Simulation summary

r2SCAN run on Zr11Sb18 (space group I-42d) finished: average net Bader charge per Zr atom = 1.40 e, average net Bader charge per Sb atom = -0.85 e
r²SCAN+rVV10 run on NaTlAu2Te2 (space group P-3m1) finished: centroid of the occupied Te 5s PDOS (E_F = 0) = -12.07 eV, n(Te 5p) per atom summed over filled states = 4.6, centroid of the occupied Te 5p PDOS (E_F = 0) = -3.46 eV
r2SCAN run on Ba₃MgPu₂O₉ (space group P3̄m1) finished: CBM effective mass = 29.00 m0
r2SCAN run on CaYCu₂Si₂ (space group P3̄m1) finished: ρλ product along the least favorable axis = 830 ×10⁻¹⁶ Ω m²
r2SCAN run on KTeOF₃ (space group P2₁) finished: volume = 19 Å^3/atom; vs experiment: volume 20.70 Å³/atom (diffraction)
HSE06 run on Na₃ScRh₂O₆ (space group C2/m) finished: calculated band gap E_g = 3.5 eV
r²SCAN+rVV10 run on C₇H₃NF₂ (space group P1̄) finished: V_zz at the N nucleus = -8.17 ×10²¹ V/m², nitrogen electric field gradient (EFG) asymmetry parameter = 0.21, absolute value of eQV_zz/h at the nitrogen nucleus = 4.04 MHz, highest nuclear quadrupole resonance frequency of nitrogen = 3.24 MHz
r²SCAN+rVV10 run on RbK2Te3 (space group Cmcm) finished: spectral reflectance R(λ) at 450 nm = 15 %, spectral reflectance R(λ) at 550 nm = 26 %, spectral reflectance R(λ) at 633 nm = 38 %, spectral reflectance R(λ) at 650 nm = 38 %
r2SCAN run on Ag2PbSiS4 (space group I222) finished: m_e* along c = 0.52 m0, effective mass of electrons along the crystallographic b axis = 0.58 m0, electron effective mass along a = 0.59 m0
r2SCAN run on Sc4IrGe8 (space group Pmm2) finished: N(E_F) = 0.36 per eV per atom
r2SCAN run on CsSnF5 (space group P4/mmm) finished: electron density-of-states effective mass = 0.73 m0, CB effective density of states at 300 K = 1.5e+19 cm⁻³, energy separation between the two lowest conduction bands = 3.21 eV, hole mass = 6.4 m0, hole DOS effective mass = 11 m0, effective density of states at the valence band edge at 300 K = 9.2e+20 cm⁻³
r²SCAN+U run on NiCo₃F₈ (space group P1) finished: shortest Co–F distance = 1.90 Å, shortest Ni–F distance = 1.90 Å
r2SCAN run on Ni3C (space group R-3c) finished: Ni 3d partial density of states at the Fermi level per eV per Ni atom = 0.70, C 2p partial density of states at the Fermi level per eV per C atom = 0.31
r2SCAN run on V₅P₃ (space group P6₃/mcm) finished: small-sphere absorption in water over the 400–700 nm range = 14 μm²/μm³, small-sphere absorption in water over the 700–1350 nm range = 4.3 μm²/μm³
r2SCAN run on Sc₂MnAl₃ (space group P6₃/mmc) finished: N(E_F) = 0.55 per eV per atom
r2SCAN run on ScZr2AuN (space group P4/mmm) finished: interband imaginary permittivity ε″ at 0.5 eV = 16, interband imaginary permittivity ε″ at 0.75 eV = 15, interband imaginary permittivity ε″ at 1 eV = 23, interband imaginary permittivity ε″ at 1.25 eV = 21, interband imaginary permittivity ε″ at 1.5 eV = 17, interband imaginary permittivity ε″ at 2 eV = 22